First-principles data

* trigonal Sc5TlS6 (space group P-3m1): r²SCAN atomic volume 20 A^3/atom
* monoclinic Al2Ag3Si3BO12 (space group C2): HSE06 atomic volume 13 A^3/atom
* HfV26C27 (space group Fm-3m): PBEsol atomic volume 9 A^3/atom
* orthorhombic AlCuY2 (space group Amm2): r²SCAN atomic volume 23 A^3/atom
* tetragonal GaFe5B2 (space group I4/mcm): r²SCAN atomic volume 10 A^3/atom
* tetragonal Ac5RaSb2Te4 (space group P4/mmm): r2SCAN+rVV10 atomic volume 39 A^3/atom
* LuCuI4 (space group P-3): HSE06 atomic volume 41 A^3/atom
* BiRh2O3F3 (space group P31m): r2SCAN+rVV10 atomic volume 13 A^3/atom
* orthorhombic Al2CaO4 (space group Pnma): r²SCAN atomic volume 11 A^3/atom [expt.: Al2CaO4 (P21/c): volume 12.73 Å³/atom (diffraction)]
* hexagonal WSi2N4 (space group P63/mmc): r²SCAN atomic volume 10 A^3/atom
* cubic Nb3Zr5N8 (space group Im-3m): PBEsol atomic volume 11 A^3/atom
* SrNbO3 (space group P-1): r²SCAN atomic volume 14 A^3/atom [expt.: SrNbO3 (Pnma): volume 13.07 Å³/atom (diffraction)]
* tetragonal Bi4Ta32Hf2NaCs (space group P4mm): r2SCAN+rVV10 atomic volume 20 A^3/atom
* monoclinic SnHgCs2Se4 (space group P2/c): r2SCAN+rVV10 atomic volume 36 A^3/atom
* rhombohedral RuAl3O6 (space group R-3c): r²SCAN atomic volume 9 A^3/atom
* cubic GdKCs2H6 (space group Fm-3m): HSE06 atomic volume 23 A^3/atom
* LuTa4Re3Os2 (space group R-3m): r²SCAN atomic volume 16 A^3/atom
* monoclinic In7GdTeSe19 (space group P21): r2SCAN+rVV10 atomic volume 29 A^3/atom
* In2SiF6 (space group Fm-3m): r2SCAN+rVV10 atomic volume 16 A^3/atom
* orthorhombic Ba4P2S (space group Pnma): r2SCAN+rVV10 atomic volume 35 A^3/atom
* orthorhombic ZnCdO2 (space group Pna21): HSE06 atomic volume 14 A^3/atom
* CsSrRuIr3Si2As2 (space group Pmm2): r²SCAN atomic volume 21 A^3/atom
* tetragonal PrB4 (space group P4/mbm): r²SCAN atomic volume 11 A^3/atom
* LaPt2B (space group P6222): r²SCAN atomic volume 18 A^3/atom [expt.: volume 17.38 Å³/atom (diffraction)]